Computed values

GGA-PBE gives Ga<sub>2</sub>NAs [P3m1, trigonal] a lattice constant a of 3.629 Å and a lattice constant c of 6.099 Å.
GGA-PBEsol gives the (110) chromium tetraboride surface [Immm, orthorhombic] (7.3 Å film) a work function of 5.30 eV.
MACE-MPA-0 (machine-learned potential) predicts that an ultrathin sheet of SnSb<sub>2</sub>Te<sub>4</sub> [R-3m, rhombohedral] (1 layer) (remark: doubtful: it includes the strain energy of another functional's geometry) has an energy of formation of -0.20 eV per atom.
r2SCAN+D3(BJ) predicts that 1T'-molybdenum ditelluride has a volume of 25.6 Å³ per atom. In experiments on MoTe2 (P63/mmc), the volume is 24.96 Å³/atom (diffraction).
HSE06@PBE predicts that the (110) SnSSe surface [Imma, orthorhombic] (10.6 Å film) has a computed band gap of 1.36 eV. As measured, SnSSe (alloy, P-3m1) has a band gap of 1.59 eV (nanostructure, diffuse reflectance).
GGA-PBE gives fluorite-type PtGa2 [Fm-3m] (remark: doubtful: it includes the strain energy of another functional's geometry) an energy of formation of -0.56 eV per atom.
PET-MAD-S 1.6 (machine-learned potential) gives a neutral Al antisite on the In site in ordered In<sub>0.5</sub>Al<sub>0.5</sub>Sb [P3m1, trigonal] (36-atom cell, from the pure elements) a defect formation energy of -0.11 eV.
GGA-PBE predicts that B replacing Si (site 2 of 2) in coesite (silica) [C2/c, monoclinic] (1 in 8) has a net spin moment of the cell of 1 μB and a largest spin moment on one atom of 0.208 μB.